Computed values

InB3N4 (P-6m2) by PBE+D3(BJ) → crystal density 3.490 g/cc, average nearest-neighbour interatomic distance 1.701 angstrom, a-axis lattice constant 2.946 angstrom, ⟨d⟩ from the In site to its 3 NNs 1.701 angstrom
rutile tin dioxide (P4_2/mnm) by DFT (PBEsol) → crystal density 6.814 g/cc, average nearest-neighbour interatomic distance 2.069 angstrom, a-axis lattice constant 4.775 angstrom, c-axis lattice parameter 3.221 angstrom, d_min(Sn–any atom) 2.069 angstrom [experiment: density 6.9 g/cm³ (tetragonal), a = 4.74, c = 3.187 Å (powder, room-temperature XRD)]
cubic LAO (Pm-3m), +2.4% biaxial strain in the (001) plane by DFT (PBEsol) → crystal density 6.421 g/cc, average nearest-neighbour interatomic distance 2.050 angstrom, min. O–1NN distance 1.855 angstrom, longest O–X distance (X = first-shell neighbor) 1.931 angstrom, out-of-plane strain normal to (001) -1.638 % [experiment: unstrained LaAlO3 (perovskite, R-3c): density 6.532 g/cm³ (from unit-cell volume)]
L12 FePt3 by DFT (PBE) (remark: not the ground state) → crystal density 17.84 g/cc, average nearest-neighbour interatomic distance 2.763 angstrom, a-axis lattice constant 3.908 angstrom, ⟨d⟩ from the Fe site to its 12 NNs 2.763 angstrom [experiment: density 18.42 g/cm³ (isoferroplatinum, calculated from X-ray cell), a = 3.9 Å (cP4)]
CsKAgAuCl6 (P4_2/mmc) by DFT (PBEsol) → crystal density 4.427 g/cc, average nearest-neighbour interatomic distance 2.723 angstrom, a-axis lattice constant 7.161 angstrom, c-axis lattice parameter 10.09 angstrom, ⟨d⟩ from the Au site to its 6 NNs 2.509 angstrom
CuBiNb2O6 (Pmm2) by DFT (PBEsol) → crystal density 7.719 g/cc, average nearest-neighbour interatomic distance 2.030 angstrom, a-axis lattice constant 3.670 angstrom, cell parameter along the b axis 7.962 angstrom, c-axis lattice parameter 4.081 angstrom, ⟨d⟩ from the Cu site to its 16 NNs 2.892 angstrom
A15 Mo3Ga, +2.25% biaxial strain in the (001) plane by DFT (PBE) → crystal density 9.414 g/cc, average nearest-neighbour interatomic distance 2.565 angstrom, min. Ga–1NN distance 2.761 angstrom, longest Ga–X distance (X = first-shell neighbor) 2.834 angstrom, out-of-plane strain normal to (001) -1.314 %
portlandite (CaH2O2) by r2SCAN+rVV10 → crystal density 2.348 g/cc, average nearest-neighbour interatomic distance 1.246 angstrom, a-axis lattice constant 3.572 angstrom, c-axis lattice parameter 4.742 angstrom, ⟨d⟩ from the Ca site to its 6 NNs 2.362 angstrom [experiment: density 2240 kg/m³, or 2.24 g/cm³ (hexagonal, 298 K), a = 3.585, c = 4.895 Å (portlandite)]
Cu3Pd5 (I4/mmm) by DFT (PBE) → crystal density 10.58 g/cc, average nearest-neighbour interatomic distance 2.706 angstrom, a-axis lattice constant 5.480 angstrom, c-axis lattice parameter 7.558 angstrom, ⟨d⟩ from the Pd site to its 12 NNs 2.717 angstrom
Ta2NbP3 (P-62m) by DFT (r2SCAN) → crystal density 8.476 g/cc, average nearest-neighbour interatomic distance 2.431 angstrom, a-axis lattice constant 6.188 angstrom, c-axis lattice parameter 3.236 angstrom, ⟨d⟩ from the P site to its 5 NNs 2.487 angstrom
ZrHf2TiS8 (C222) by DFT (PBE) → crystal density 4.509 g/cc, average nearest-neighbour interatomic distance 2.475 angstrom, a-axis lattice constant 7.073 angstrom, cell parameter along the b axis 11.07 angstrom, c-axis lattice parameter 7.077 angstrom, ⟨d⟩ from the S site to its 3 NNs 2.511 angstrom
mercury(II) oxide (F-43m) by DFT (PBE) → crystal density 9.645 g/cc, average nearest-neighbour interatomic distance 2.296 angstrom, a-axis lattice constant 5.303 angstrom, ⟨d⟩ from the Hg site to its 4 NNs 2.296 angstrom [experiment: HgO (montroydite, orthorhombic, Pnma): density 11.14 g/cm³]
K2TiCl6 (P21/c) by DFT (r2SCAN) → crystal density 2.366 g/cc, average nearest-neighbour interatomic distance 2.540 angstrom, a-axis lattice constant 6.935 angstrom, cell parameter along the b axis 6.941 angstrom, c-axis lattice parameter 12.04 angstrom, interaxial angle β in the conventional cell 124.9 deg [experiment: K2TiCl6 (Fm-3m): density 2.4 g/cm³ (298 K)]
TaWAl6 (C2/m) by DFT (PBEsol) → crystal density 7.170 g/cc, average nearest-neighbour interatomic distance 2.687 angstrom, a-axis lattice constant 9.188 angstrom, cell parameter along the b axis 3.856 angstrom, c-axis lattice parameter 7.553 angstrom, interaxial angle β in the conventional cell 114.3 deg
In4Se3S (P3m1) by PBE+D3(BJ) → crystal density 5.284 g/cc, average nearest-neighbour interatomic distance 2.630 angstrom, a-axis lattice constant 3.996 angstrom, c-axis lattice parameter 33.10 angstrom, ⟨d⟩ from the In site to its 4 NNs 2.671 angstrom
AgScSTe (P1) by DFT (PBE) → crystal density 4.489 g/cc, average nearest-neighbour interatomic distance 2.572 angstrom, a-axis lattice constant 7.531 angstrom, cell parameter along the b axis 7.552 angstrom, c-axis lattice parameter 8.665 angstrom, ⟨d⟩ from the Sc site to its 4 NNs 2.635 angstrom